First-principles data

Rb2Se [Fm-3m], lattice fixed to that of Rb2S | DFT (PBE) (remark: without LO-TO splitting) | highest phonon wavenumber at q = 0 (without LO–TO splitting) 115 cm-1
ordered PbSe0.5Te0.5 [P4mm] | MACE-MPA-0 (machine-learned potential) (remark: without LO-TO splitting) | highest phonon wavenumber at q = 0 (without LO–TO splitting) 100 cm-1
MoSe2, nanosheet, -2.4% in-plane uniaxial strain perpendicular to the shortest lattice vector | DFT (PBEsol) (remark: without LO-TO splitting) | highest phonon wavenumber at q = 0 (without LO–TO splitting) 358 cm-1
ordered In0.75Ga0.25Se [P3m1], under biaxial strain of -1% in the (0001) plane | PBE+D3(BJ) (remark: without LO-TO splitting) | highest phonon wavenumber at q = 0 (without LO–TO splitting) 261 cm-1
CaGa2P2 [P63/mmc] | PET-OMAD-S (machine-learned potential) (remark: without LO-TO splitting) | highest phonon wavenumber at q = 0 (without LO–TO splitting) 308 cm-1
GeS2O6 [P21/c] | DFT (PBE) (remark: without LO-TO splitting) | highest phonon wavenumber at q = 0 (without LO–TO splitting) 934 cm-1
MoWO5 [Amm2] | SevenNet-l3i5 (machine-learned potential) (remark: without LO-TO splitting) | highest phonon wavenumber at q = 0 (without LO–TO splitting) 819 cm-1
NaMgBO3 [C2/c], +1% [100] uniaxial strain | DFT (PBE) (remark: without LO-TO splitting) | highest phonon wavenumber at q = 0 (without LO–TO splitting) 1214 cm-1
Pt6AgZn [P4/mmm] | PET-OMAD-S (machine-learned potential) (remark: without LO-TO splitting) | highest phonon wavenumber at q = 0 (without LO–TO splitting) 199 cm-1
TiZr2Ta5Si4 [Cmm2] | MACE-MPA-0 (machine-learned potential) (remark: without LO-TO splitting) | highest phonon wavenumber at q = 0 (without LO–TO splitting) 336 cm-1
Ti2HfCN2 [P3m1] | PET-OMat-S (machine-learned potential) (remark: without LO-TO splitting) | highest phonon wavenumber at q = 0 (without LO–TO splitting) 627 cm-1
rock-salt TiN [Fm-3m] | SCAN (remark: without LO-TO splitting) | highest phonon wavenumber at q = 0 (without LO–TO splitting) 550 cm-1
CdHgSSe [P3m1], -1% biaxial strain in the (0001) plane | Stillinger-Weber (force field) (remark: without LO-TO splitting) | highest phonon wavenumber at q = 0 (without LO–TO splitting) 361 cm-1
4H-SiC, under biaxial strain of +1.6% in the (0001) plane | DFT (PBE) (remark: without LO-TO splitting) | highest phonon wavenumber at q = 0 (without LO–TO splitting) 880 cm-1 [observed: unstrained SiC (3-layer polytype, F-43m): highest zone-centre phonon 795 cm⁻¹ (Raman)]
Sn2GeSiO8 [Cmm2], +1.5% biaxial strain in the (010) plane | rigid-ion Morse (force field) (remark: without LO-TO splitting) | highest phonon wavenumber at q = 0 (without LO–TO splitting) 927 cm-1
PbSrTi2O6 [Amm2] | SevenNet-l3i5 (machine-learned potential) (remark: without LO-TO splitting) | highest phonon wavenumber at q = 0 (without LO–TO splitting) 688 cm-1
KCdSb [P4/nmm], -0.75% [110] uniaxial strain | DFT (r2SCAN) (remark: without LO-TO splitting) | highest phonon wavenumber at q = 0 (without LO–TO splitting) 145 cm-1
Zn2LaSbO6 [R-3] | DFT (PBEsol) (remark: without LO-TO splitting) | highest phonon wavenumber at q = 0 (without LO–TO splitting) 660 cm-1
YScBN3 [Imm2] | PET-OMat-S (machine-learned potential) (remark: without LO-TO splitting) | highest phonon wavenumber at q = 0 (without LO–TO splitting) 676 cm-1
NiAg2 [I4/mmm] | DFT (PBEsol) (remark: without LO-TO splitting) | highest phonon wavenumber at q = 0 (without LO–TO splitting) 218 cm-1
Cd2PI [R3m] | DFT (PBEsol) (remark: without LO-TO splitting) | highest phonon wavenumber at q = 0 (without LO–TO splitting) 301 cm-1
Pt8In2Te [P4/mmm] | MACE-MPA-0 (machine-learned potential) (remark: without LO-TO splitting) | highest phonon wavenumber at q = 0 (without LO–TO splitting) 163 cm-1
ordered W0.5Mo0.5Se3 [P4mm] | PET-OMAD-S (machine-learned potential) (remark: without LO-TO splitting) | highest phonon wavenumber at q = 0 (without LO–TO splitting) 356 cm-1
Si3C5 [P-43m], under biaxial strain of -0.75% in the (001) plane | Tersoff (force field) (remark: without LO-TO splitting) | highest phonon wavenumber at q = 0 (without LO–TO splitting) 2488 cm-1
tetragonal ZrOS, -3% [110] uniaxial strain | DFT (PBEsol) (remark: without LO-TO splitting) | highest phonon wavenumber at q = 0 (without LO–TO splitting) 615 cm-1
In2GaPAs2 [Imm2] | DFT (PBEsol) (remark: without LO-TO splitting) | highest phonon wavenumber at q = 0 (without LO–TO splitting) 319 cm-1
Cd3Sc2SiO8 [Cm] | SevenNet-0 (machine-learned potential) (remark: without LO-TO splitting) | highest phonon wavenumber at q = 0 (without LO–TO splitting) 705 cm-1
ZrSiC2 [P63mc] | SevenNet-l3i5+D3(BJ) (machine-learned potential) (remark: without LO-TO splitting) | highest phonon wavenumber at q = 0 (without LO–TO splitting) 742 cm-1
K2NiF4-type Ba2SnO4, under biaxial strain of -3.6% in the (001) plane | CHGNet 0.3.0+D3(BJ) (machine-learned potential) (remark: without LO-TO splitting) | highest phonon wavenumber at q = 0 (without LO–TO splitting) 655 cm-1
AlCu [P4/mmm], under biaxial strain of -2% in the (110) plane | PET-OMAD-S (machine-learned potential) (remark: doubtful: it relaxed to a cell whose proportions differ from the given one's by over 8%; without LO-TO splitting) | highest phonon wavenumber at q = 0 (without LO–TO splitting) 279 cm-1
LuAlO3 [R-3c] | MACE-MPA-0 (machine-learned potential) (remark: without LO-TO splitting) | highest phonon wavenumber at q = 0 (without LO–TO splitting) 754 cm-1
Bi2Te3 [R-3m], under biaxial strain of +0.8% in the (0001) plane | PBE+D3(BJ) (remark: without LO-TO splitting) | highest phonon wavenumber at q = 0 (without LO–TO splitting) 138 cm-1 [observed: unstrained Bi2Te3 (rhombohedral tetradymite-type, R-3m): highest zone-centre phonon 138.7 cm⁻¹ (single crystal, 15 K, polarized Raman)]